DFT results

- α-K₂Hg₃Sn₂S₈: RPBE a 20.642 Å, cell parameter along the b axis 10.292 Å, lattice parameter c 9.427 Å [expt.: a = 19.563, b = 9.853, c = 8.467 Å (single crystal, single-crystal X-ray diffraction, on the paper's own axes)]
- AuSe [C2/m]: GGA-PBE formation energy from the elements -0.12 eV atom⁻¹ [expt.: formation enthalpy -8.36 kJ/mol (with 3–5% of the gold replaced by silver, at 298 K, by solid-state galvanic cells)]
- antifluorite lithium selenide, r2SCAN-optimized structure: RPA energy of cohesion 3.20 eV atom⁻¹ [expt.: cohesive energy 3.34 eV per atom (heats of formation)]
- europium oxysulfate [C2/c, monoclinic]: r2SCAN+rVV10 volume per atom 12.3 A^3/atom [expt.: volume 12.36 Å³/atom (diffraction)]
- molybdenum oxydichloride [C2/m, monoclinic]: RPBE (remark: it relaxed far from the starting structure) spin contribution to the Mo magnetic moment 0.00 Bohr magnetons
- B1 rubidium fluoride: RPBE TO phonon wavenumber at the Brillouin zone centre 108 cm⁻¹ [expt.: zone-centre TO phonon 154 cm⁻¹ (table mostly at 300 K)]
- CdI2-type cobalt(II) bromide: r2SCAN+U+rVV10 elastic tensor component C33 27.2 GPa, elastic tensor component C44 6.7 GPa, elastic tensor component C66 24.3 GPa
- rhombohedral neodymium aluminate: r2SCANh static k value 22.6 [expt.: static permittivity 22.5 (approximate)]
- cadmium chloride [R3̄m, rhombohedral]: B3LYP (remark: it relaxed far from the starting structure; the highest polar mode's) TO phonon wavenumber at the Brillouin zone centre 209 cm⁻¹
- uranium diarsenide [P4/nmm, tetragonal]: r2SCANh (remark: in its own antiferromagnetic order) net magnetization 0.00 μB per atom
- beta-HfB₂O₅: HSE06+D3 incompressibility 248 GPa [expt.: bulk modulus 223 GPa (single crystal, synchrotron single-crystal X-ray diffraction in a diamond anvil cell)]
- pyrite-type manganese disulfide: revPBE a 6.087 Å [expt.: a = 6.1 Å (cubic)]